DFT results

Within rev-vdW-DF2, HgSiPH (No. 156) is found to have an orientationally averaged effective hole mass (harmonic average) of 0.576 m_e, a modulus of rigidity (Hill average) of 12.86 GPa, an E_Hill of 32.48 GPa, a single-crystal elastic constant C11 of 91.64 GPa and a single-crystal elastic constant C12 of 18.23 GPa. Within r2SCAN, ordered ZrTiAs₀.₅Sb₀.₅ (No. 107) is found to have a volume of 19 Å^3/atom. Nb₄ZnAlN₂ (No. 187) was studied in PBEsol, where its ρ(300 K) equals 40 micro-ohm cm. In the lab, GaAsO4 (P3121) shows a volume of 13.61 Å³/atom (173 K, diffraction). Within BLYP, gallium(III) arsenate (No. 82) is found to have a volume of 17 Å^3/atom.